Computed values

PET-MAD-S 1.6 (machine-learned potential) gives Nb₃SiC in Cmcm, no. 63 a bulk modulus B0 of 208 GPa. DD-r2SCANH predicts that InAlO₃ in R3c, no. 161 has a computed band gap Eg of 5.14 eV. EV93 predicts that Pd₅Ni₄ in Immm, no. 71 has an average DOS within approximately ±0.2 eV of the Fermi level of 1.482 states/eV per atom, a spin polarization around the Fermi energy of -79.13 % and a largest single-site spin moment (m_max) of 0.874 Bohr magnetons. DFT-r2SCAN predicts that Bi₂O₂S (bismuth oxysulphide) in Pnnm, no. 58 (+1% (100) biaxial strain) has an atomic volume of 18.3 Å^3/atom. PET-OMat-S (machine-learned potential) gives RbGdTe2 in R-3m an atomic volume of 39.0 Å^3/atom. PET-OMat-S (machine-learned potential) gives Nb₆Ti₇ in R-3m, no. 166 a bulk modulus B0 of 128 GPa. DFT-PBEsol predicts that Na₂LiFeH₆ in Fm-3m, no. 225 has a crystallographic density Dx of 2.174 g/cc, an avg. NN distance rNN of 1.805 angstrom, a lattice parameter a of 7.052 angstrom and a mean Fe-site bond distance (CN = 6) of 1.588 angstrom. DFT-r2SCAN predicts that CdCoAl₄O₈ in F-43m, no. 216 has a crystallographic density Dx of 4.831 g/cc, an avg. NN distance rNN of 1.936 angstrom, a lattice parameter a of 8.242 angstrom and a mean Cd-site bond distance (CN = 4) of 2.070 angstrom. MS-PBEl gives Sc₃Ir₂Ag₃ in P-62m, no. 189 a formation energy of -0.52 eV atom⁻¹. In the lab, unstrained S (Fddd) shows a volume of 26.15 Å³/atom (293 K, diffraction). rev-vdW-DF2 gives S (elemental sulfur) in P2₁/c, no. 14 (under uniaxial strain of -1.2% in the [001] direction) an atomic volume of 24.7 Å^3/atom. DFT-PBEsol predicts that SnZrTi₂O₈ in P422, no. 89 has a strong-absorption onset (α = 10 μm⁻¹) of 3.412 eV, a reflectivity at 589 nm of 22.06 %, a refractive index at 589 nm of 2.764, an imaginary part of the refractive index at 589 nm of 0.132, a refractive index at 193 nm of 2.320 and an imaginary part of the refractive index at 193 nm of 1.941. r2SCAN+D3(BJ) predicts that HfPt₂Se₆ in C2/m, no. 12 (using the TiPt₂Se₆ cell parameters) has an avg. NN distance rNN of 2.529 angstrom and a mean Hf-site bond distance (CN = 6) of 2.635 angstrom. DFT-PBEsol gives DyCuOSe in P4/nmm a magnetization M of 1.25 μ_B/atom. Experiment gives unstrained Ba2ZnO3 (C2/c) a volume of 17.36 Å³/atom (diffraction). DFT-PBEsol predicts that Ba₂ZnO₃ in Immm, no. 71 (under uniaxial strain of +2% in the [100] direction) has an atomic volume of 17.3 Å^3/atom. In experiments on unstrained Ac2O3 (P-3m1), the volume is 18.16 Å³/atom (diffraction). DFT-PBEsol predicts that Ac₂O₃ (actinium sesquioxide) in P-3m1, no. 164 (-3% (0001) biaxial strain) has an atomic volume of 17.4 Å^3/atom. PET-OMat-S (machine-learned potential) gives Mo₃Cr₂ in P4/mmm, no. 123 a single-crystal elastic constant C44 of 85.02 GPa, a Poisson's ratio νH in the Hill approximation of 0.308, a vL (polycrystal) of 6.377 km s⁻¹, an aggregate shear-wave velocity VS of 3.361 km s⁻¹ and a Debye temperature from elastic constants of 462.5 K. DFT-r2SCAN gives B₂Al₅As₄Sb₃ in R3m, no. 160 a formation energy of -0.11 eV atom⁻¹. r2SCAN+D3(BJ) predicts that C₁₆H₂₀S₂ in P-1, no. 2 (at 2 gigapascals) has a computed Eg (direct) of 2.532 eV. As measured, GaS (P63/mmc) has a volume of 21.57 Å³/atom (diffraction). SevenNet-l3i5+D3(BJ) (machine-learned potential) predicts that GaS (gallium monosulfide) in Cmcm, no. 63 has an atomic volume of 21.5 Å^3/atom. DFT (LDA) gives MgMn₂B₂ in I4/mmm, no. 139 a magnetization M of 0.15 μ_B/atom. MACE-MPA-0 (machine-learned potential) predicts that Ga₂GeTe in Aem2, no. 39 has a formation energy of -0.16 eV atom⁻¹. MACE-MPA-0 (machine-learned potential) predicts that Gd4BiSbS4 in P4/mmm has an atomic volume of 27.7 Å^3/atom. DFT-HSE06 predicts that Pb5HgSe6 in C2/m (+0.75% biaxial strain in the (001) plane) has a computed Eg (direct) of 1.259 eV, a ΔE vs. the undeformed cell of 0.615 meV per atom and a mean in-plane stress σ∥ (positive = tensile) of 0.486 GPa. DFT-HSE06 predicts that CoCu3 in Pm-3m has a magnetization M of 0.50 μ_B/atom.